orthorhombic chromium vanadate | PBE | calculated band gap: 0.6 eV [experiment: optical gap 2.62 eV (from a Tauc plot for direct transitions, at room temperature, by optical absorption, on a pressed polycrystalline pellet)]
Mg2SiSe6S, sheet | GLLB-SC | hole mass (harmonic mean over directions): 0.564 m_e
Ta3Al5 in P4/mmm | revTPSS | volume: 16 Å³ per atom
Mg7MnAs4 in P-42m, no. 111, at 1 GPa | PBE | density of states within about 0.4 eV of the Fermi level: 0.496 states/eV per atom | spin polarisation near the Fermi level: -28.35 % | largest spin moment on one atom: 3.299 μB
VNbS4 in P-6m2, no. 187, -2.4% biaxial strain in the (0001) plane | optB86b-vdW | density of states within about 0.2 eV of the Fermi level: 0.624 states/eV per atom | spin polarisation near the Fermi level: -16.20 % | largest spin moment on one atom: 0.862 μB
CuIn2Se3Br in P1, no. 1, +2% uniaxial strain along [100], other dimensions held | PBE | mean electron mass: 0.17 electron masses
TaNbS5 in I4mm, no. 107, at 1 GPa | PBEsol | density of states within about 0.2 eV of the Fermi level: 0.426 states/eV per atom
Mn3Co3GaPb in P4mm, no. 99 | PBEsol | density: 9.912 g/cm³ | mean distance to the nearest neighbour: 2.505 Å | lattice constant a: 3.888 Å | lattice constant c: 6.855 Å | mean distance from the Pb site to its 12 nearest neighbours: 2.720 Å
TiVP2 in Imm2, no. 44 | PBEsol (remark: doubtful: the smearing may have much effect on the result) | net moment: 0.0 μB per atom
titanium carbide in P6_3mc, no. 186 | PBEsol | volume: 12 Å³ per atom [experiment: TiC (Fm-3m): volume 10.13 Å³/atom (diffraction)]
ordered Hf0.5Zr0.5O2 in Pc, no. 7, -2.4% biaxial strain in the (001) plane, other dimensions held | PBEsol | calculated smallest direct gap: 4.192 eV
Ru2Co2Cu3Al7 in P4mm, no. 99, +0.8% biaxial strain in the (001) plane | PBE | density of states within about 0.4 eV of the Fermi level: 0.410 states/eV per atom | spin polarisation near the Fermi level: -0.13 % | largest spin moment on one atom: 0.336 μB | energy relative to the unstrained cell: 0.922 meV/atom | mean in-plane stress, positive in tension: 1.449 GPa
ordered W0.5Mo0.5O3, sheet | HSE06@PBE (remark: doubtful) | ionization potential: 9.9 eV
KY2AgO4 in C2/m, -2.4% biaxial strain in the (010) plane, other dimensions held | HSE06@PBE | calculated smallest direct gap: 4.339 eV
Ag7In3 in P3m1, no. 156, +0.8% uniaxial strain along [0001] | PBE (remark: doubtful: the k-mesh, or the interpolation on it, may be too coarse) | lattice constant a: 3.046 Å | lattice constant c: 25.34 Å | density: 8.966 g/cm³ | mean distance to the nearest neighbour: 2.968 Å | shortest distance from In to its first shell of neighbours: 3.046 Å | longest distance from In to its first shell of neighbours: 3.783 Å
GeZr2O6 in C222, no. 21 | PBEsol (remark: doubtful) | hole mass (harmonic mean over directions): 3.211 m_e
SnGeF8 in C2/m, -1% uniaxial strain along [010] | PBE+D3(BJ) | energy relative to the unstrained cell: 1.071 meV/atom | uniaxial stress, positive in tension: -2.560 GPa
Na2HCl in R-3m, no. 166 | PBE | lowest optical phonon at the zone centre (negative if imaginary): 122.0 cm⁻¹ | mean electronic relative permittivity: 2.763 | long-wavelength refractive index (mean over directions): 1.662
tungsten ditelluride, sheet, +1.5% uniaxial strain along a shortest lattice vector | HSE06@PBE | calculated band gap: 1.6 eV
rhombohedral potassium niobate in R3m, no. 160 | PBE | lattice constant a: 5.735 Å | lattice constant c: 7.059 Å | density: 4.460 g/cm³ | mean distance to the nearest neighbour: 2.071 Å | shortest distance from Nb to its first shell of neighbours: 1.893 Å | longest distance from Nb to its first shell of neighbours: 1.893 Å [experiment: KNbO3 (rhombic, Amm2): density 4.64 g/cm³]
TiWCN in P3m1 | PBEsol | net moment: 0.1 μB per atom
AgCu5Sn2 in Pm, no. 6, -2% biaxial strain in the (010) plane | PBEsol | longest distance from Ag to its first shell of neighbours: 2.824 Å | strain normal to the (010) plane: 2.356 %
cesium cobalt trichloride in P6_3/mmc, no. 194 | PBE | density: 3.523 g/cm³ | mean distance to the nearest neighbour: 2.690 Å | lattice constant a: 7.394 Å | lattice constant c: 5.937 Å | mean distance from the Co site to its 6 nearest neighbours: 2.436 Å [experiment: a = 7.202, c = 6.032 Å (diffraction)]
YIn4N5 in I4/m, no. 87, +1.5% biaxial strain in the (001) plane | HSE06@PBE | calculated band gap: 1.1 eV
NbSiC2 in P3m1 | RPBE | density of states within about 0.4 eV of the Fermi level: 0.410 states/eV per atom
MgZn4O5 in C2/m | PBEsol (remark: doubtful) | hole mass (harmonic mean over directions): 0.861 m_e
Pt2Cu3 in R-3m, no. 166 | MEAM (force field) (remark: without LO-TO splitting) | top optical phonon: 210 cm⁻¹
Sr2PtTeO6 in C2/m, no. 12 | HSE06@PBE | calculated smallest direct gap: 4.034 eV
Ba3ZrTi2O9 in P4/mmm | PET-OMat-S (machine-learned potential) | volume: 14 Å³ per atom
HgSiBi2 in P3m1, no. 156 | revPBE | density of states within about 0.2 eV of the Fermi level: 0.500 states/eV per atom | mean Fermi velocity: 4.405 10⁵ m/s
InGaAl2N4 in P-42m, no. 111 | PBEsol | density: 5.170 g/cm³ | mean distance to the nearest neighbour: 1.945 Å | lattice constant a: 4.562 Å | lattice constant c: 4.546 Å | mean distance from the In site to its 4 nearest neighbours: 2.113 Å
NaScZr2O6 in Pmm2, no. 25 | PBEsol | density: 4.167 g/cm³ | mean distance to the nearest neighbour: 2.065 Å | lattice constant a: 4.004 Å | lattice constant b: 8.236 Å | lattice constant c: 4.185 Å | mean distance from the Sc site to its 8 nearest neighbours: 2.536 Å